formula & space group & system & method & remark & result & experimental value \\
\hline
SnZn$_3$Au$_{12}$ & P4/mmm & - & PBEsol & - & E$_{form}$ -0.10 eV atom⁻¹ & - \\
SnGaLiSe$_4$ & I$\bar{4}$ & - & MACE-MPA-0 (machine-learned potential) & - & bulk elastic modulus 21 GPa & - \\
ordered Ba$_{0.5}$Sr$_{0.5}$HfO$_3$ & R3m & cell parameters taken from BaSrTi$_2$O$_6$ & HSE06 & doubtful & reciprocal of the direction-averaged inverse hole effective mass 1.077 m₀ & - \\
ordered In$_{0.2}$Al$_{0.8}$As$_{0.8}$Sb$_{0.2}$ & R3m & (0001) biaxial strain, ε = +0.5% & HSE06 & - & electron effective mass 0.11 m₀ & - \\
Sn$_4$Co$_3$ & R$\bar{3}$m & cell parameters taken from Rh$_3$Sn$_4$ & HSE06 & - & density of electronic states g(E) within roughly 0.2 eV on either side of the Fermi level 0.421 states/eV per atom; degree of spin polarisation around E$_F$ -7.79 %; largest atomic spin magnetic moment 1.834 μ_B & - \\
CuYSi & P4/nmm & P = 3 GPa & PBEsol & - & calculated electronic band gap 0.00 eV & - \\
Ta$_4$C$_3$P & R$\bar{3}$m & - & PBEsol & - & elastic tensor component C$_{33}$ 454.4 GPa; elastic tensor component C$_{44}$ 116.0 GPa; ν$_{VRH}$ 0.294; longitudinal sound speed in the polycrystalline material 5.904 km/s; transverse sound velocity v$_t$ of the polycrystalline aggregate 3.188 km/s; elastic-constant Debye temperature T$_D$ 460.9 K & - \\
Li$_3$ClI$_2$ & Imm2 & - & PBEsol & - & electron effective mass 0.39 m₀ & - \\
Pd$_6$Si & P4/mmm & - & PBEsol & - & volume per atom 14.8 Å³ per atom & - \\
MnGaLi$_2$Se$_4$ & P2/m & ferromagnetic (100) planes stacked antiferromagnetically & PBEsol & - & density of electronic states g(E) within roughly 0.4 eV on either side of the Fermi level 0.367 states/eV per atom; largest atomic spin magnetic moment 3.414 μ_B; ΔE vs. FM start 98.08 meV per Mn atom & - \\
Ta6IrRh & Pm-3 & - & HSE06 & - & bulk elastic modulus 254 GPa & - \\
U4Ir4TlIn & P4/m & +0.75% biaxial strain in the (001) plane & r²SCAN & doubtful & volume per atom 21.4 Å³ per atom & - \\
ZnCu$_2$GeSe$_4$ & Pmn2$_1$ & - & HSE06 & - & calculated minimum direct band gap 0.977 eV & ZnCu2GeSe4 (I-4): band gap = 1.38 eV (powder, diffuse reflectance) \\
In$_2$S$_2$Te & R3m & - & r²SCAN+D3(BJ) & - & lattice parameter a 3.913 Å; c-axis length 28.50 Å; mass density 5.555 g/cm3; average nearest-neighbour interatomic distance 2.713 Å; shortest Te nearest-neighbour distance 2.824 Å; longest Te bond length in the first coordination shell 2.824 Å & - \\
MoAg$_2$Te$_4$ & I$\bar{4}$2m & - & LMBJ & doubtful: the gap is so narrow that the bands may be inverted & reciprocal of the direction-averaged inverse hole effective mass 0.559 m₀ & - \\
NbFeSr$_2$O$_6$ & C2/m & -1.2% [010] uniaxial strain & SevenNet-0 (machine-learned potential) & not the ground state & volume per atom 12.9 Å³ per atom & - \\
SnGa$_4$Ca$_5$ & P4/mmm & - & HISS+SOC & - & calculated electronic band gap 0.00 eV & - \\
Li$_4$Au & I4/m & - & LDA & - & volume per atom 14.5 Å³ per atom & - \\
Hf3Mn2Pd & P4/mmm & - & RPA@r²SCAN & - & E$_{form}$ -0.37 eV atom⁻¹ & - \\
cubic antiperovskite Ca$_3$GeO & - & - & HSE06 & - & calculated minimum direct band gap 0.554 eV & Ca3GeO (Imma): optical gap = 0.8 eV (from a Tauc plot for a direct gap, at room temperature, by diffuse reflectance, on a pressed powder) \\
Pd$_5$CoSi$_3$ & I$\bar{4}$m2 & - & r²SCAN & - & density of electronic states g(E) within roughly 0.2 eV on either side of the Fermi level 0.336 states/eV per atom; Voigt–Reuss–Hill shear modulus 59.69 GPa; Hill Young's modulus E$_H$ 161.3 GPa; elastic tensor component C$_{11}$ 261.2 GPa; elastic tensor component C$_{12}$ 154.6 GPa; elastic tensor component C$_{13}$ 125.2 GPa & - \\
MnCsBr$_3$ & P6$_3$/mmc & - & vdW-DF-C09 & not the ground state & largest atomic spin magnetic moment 4.455 μ_B & ordered moment = 3.3 μB (for Mn, extrapolated to 0 K, by neutron scattering) \\
Hf5NbCo4 & P4/mmm & - & r²SCAN & - & density of electronic states g(E) within roughly 0.2 eV on either side of the Fermi level 0.544 states/eV per atom; degree of spin polarisation around E$_F$ 31.30 %; largest atomic spin magnetic moment 1.409 μ_B & - \\
CuPt$_2$Co & P4/mmm & - & HSE06 & - & density of electronic states g(E) within roughly 0.2 eV on either side of the Fermi level 0.332 states/eV per atom; degree of spin polarisation around E$_F$ -27.09 %; largest atomic spin magnetic moment 2.394 μ_B & - \\